Simulation summary

At the r2SCAN level, Sc4CoZn3 [P4/mmm] shows a shear modulus G of 53 GPa and a modulus of elasticity of 132 GPa.

According to r2SCAN, AgCuCdSiSe4 [I-4] has a shear modulus G of 20 GPa and a modulus of elasticity of 53 GPa.

According to r2SCAN, HfAs2 [Pnma] has a shear modulus G of 80 GPa and a modulus of elasticity of 198 GPa.

At the r2SCAN level, Zn2HfO4 [C2/m] shows a shear modulus G of 49 GPa and a modulus of elasticity of 127 GPa.

At the r2SCAN level, baddeleyite-type HfO2 shows a shear modulus G of 103 GPa and a modulus of elasticity of 265 GPa. Measurements on HfO2 (P21/c) find a shear modulus of 109.2 GPa (powder, sonic resonance at room temperature) and a Young's modulus of 240 GPa (monoclinic, 298 K).

According to r2SCAN+U, ilmenite-type MnGeO3 [R-3] has a shear modulus G of 70 GPa and a modulus of elasticity of 186 GPa.

At the r2SCAN level, NdP3O9 [C2221] shows a shear modulus G of 33 GPa and a modulus of elasticity of 86 GPa.

At the r2SCAN level, IrO2 [P42/mnm] shows a shear modulus G of 109 GPa and a modulus of elasticity of 291 GPa.